Computed values

Formula	Space group	Method	Volume [Å³/atom]	experiment
ScTeSe	P1	r2SCAN meta-GGA	24.6	-
LiAlGe	F-43m	DFT (PBEsol)	17.6	volume = 17.81 Å³/atom (293 K, diffraction)